Computed values

ZrPtP2Cl2 (P2/m) / r²SCAN / cell volume per atom 21 A^3/atom
NbC (F-43m), at p = 10 GPa / WC / cell volume per atom 13 A^3/atom [measured: NbC (Fm-3m) at ambient pressure: volume = 11.16 Å³/atom (diffraction)]
RbBa2PCl2 (P-6m2) / PET-OMat-S (machine-learned potential) / cell volume per atom 37 A^3/atom
Nb3AlC2 (P6_3/mmc) / PET-MAD-S 1.6 (machine-learned potential) / cell volume per atom 14 A^3/atom